[DFT-PBE] TiN (remark: without LO-TO splitting): top zone-centre optical mode = 506 cm-1
[MACE-MPA-0+D3(BJ) (machine-learned potential)] CsLaTe2 in R-3m (remark: without LO-TO splitting): top zone-centre optical mode = 136 cm-1
[MACE-MPA-0 (machine-learned potential)] HfN in P63/mmc (remark: without LO-TO splitting): top zone-centre optical mode = 578 cm-1
[DFT (LDA)] Ge2As2Te5 in P-3m1 (remark: without LO-TO splitting): top zone-centre optical mode = 195 cm-1
[PET-OMAD-S (machine-learned potential)] AlZrCN in P4/mmm, under biaxial strain of -0.75% in the (001) plane (remark: without LO-TO splitting): top zone-centre optical mode = 584 cm-1
[DFT-PBEsol] KBaF3 in Pm-3m (remark: without LO-TO splitting): top zone-centre optical mode = 472 cm-1
[PET-OMat-S (machine-learned potential)] MgAgP in P-62m (remark: without LO-TO splitting): top zone-centre optical mode = 281 cm-1
[r2SCAN+rVV10] ScInSe2Te in R3m (remark: without LO-TO splitting): top zone-centre optical mode = 265 cm-1
[DFT-PBE] TiSi in Cmmm (remark: without LO-TO splitting): top zone-centre optical mode = 352 cm-1
[PET-OMAD-S (machine-learned potential)] wurtzite GaSb (remark: without LO-TO splitting): top zone-centre optical mode = 214 cm-1 [lab value: GaSb (zinc blende, F-43m): highest zone-centre phonon = 225.6 cm⁻¹ (Raman scattering)]
[EAM (force field)] Fe9PtPd2 in Cmmm (remark: without LO-TO splitting): top zone-centre optical mode = 254 cm-1
[SevenNet-l3i5 (machine-learned potential)] MgSnN2 in P3m1 (remark: without LO-TO splitting): top zone-centre optical mode = 599 cm-1
[GFN1-xTB (tight binding)] AlB7As8 in P-6m2 (remark: without LO-TO splitting): top zone-centre optical mode = 852 cm-1
[DFT-PBE] Li3SbTe3S in R3m (remark: without LO-TO splitting): top zone-centre optical mode = 375 cm-1
[GFN1-xTB (tight binding)] ordered W0.25Mo0.75S2 in P-6m2 (remark: doubtful: it relaxed to a cell whose proportions differ from the given one's by over 8%; without LO-TO splitting): top zone-centre optical mode = 443 cm-1
[DFT-PBEsol] Ru4PbSi3 in R3 (remark: without LO-TO splitting): top zone-centre optical mode = 405 cm-1
[PBE+D3] Ga2PAs in P3m1 (remark: without LO-TO splitting): top zone-centre optical mode = 351 cm-1
[DFT (LDA)] SnGeTe4 in Cmc21 (remark: without LO-TO splitting): top zone-centre optical mode = 160 cm-1
[SevenNet-l3i5+D3(BJ) (machine-learned potential)] LaYO3 in P3m1, under biaxial strain of -0.5% in the (10-10) plane (remark: without LO-TO splitting): top zone-centre optical mode = 485 cm-1
[MACE-MPA-0 (machine-learned potential)] ScGaAlN3 in Imm2 (remark: without LO-TO splitting): top zone-centre optical mode = 592 cm-1
[optB88-vdW] ZrPtSi in F-43m (remark: without LO-TO splitting): top zone-centre optical mode = 253 cm-1
[MACE-MPA-0 (machine-learned potential)] HfGeSi2O8 in I-4m2 (remark: without LO-TO splitting): top zone-centre optical mode = 1053 cm-1
[PET-OMAD-S (machine-learned potential)] Ga4AlAs5 in R3m (remark: without LO-TO splitting): top zone-centre optical mode = 361 cm-1
[MACE-MPA-0+D3(BJ) (machine-learned potential)] ordered AgCl0.5I0.5 in P4mm (remark: without LO-TO splitting): top zone-centre optical mode = 163 cm-1
[DFT-PBE] B2 RuAl in Pm-3m, at p = 3 GPa (remark: without LO-TO splitting): top zone-centre optical mode = 318 cm-1
[MACE-MPA-0 (machine-learned potential)] SrIn in Pm-3m (remark: without LO-TO splitting): top zone-centre optical mode = 105 cm-1
[DFT-PBE] InAlO3 in P63/mmc (remark: without LO-TO splitting): top zone-centre optical mode = 736 cm-1
[PET-OMat-S (machine-learned potential)] ordered MgS0.5Se0.5 in R-3m, under biaxial strain of +1.2% in the (11-20) plane (remark: without LO-TO splitting): top zone-centre optical mode = 333 cm-1
[PET-OMAD-S (machine-learned potential)] B1 AlSb (remark: without LO-TO splitting): top zone-centre optical mode = 169 cm-1 [lab value: AlSb (F-43m): highest zone-centre phonon = 319 cm⁻¹ (infrared reststrahlen reflectivity)]
[DFT-PBE] FePd in C2/m (remark: without LO-TO splitting): top zone-centre optical mode = 264 cm-1
[PET-OMAD-S (machine-learned potential)] ScInO3 in R3c (remark: without LO-TO splitting): top zone-centre optical mode = 615 cm-1
[MACE-MPA-0 (machine-learned potential)] Ti2W2RuCu3 in I4mm (remark: without LO-TO splitting): top zone-centre optical mode = 241 cm-1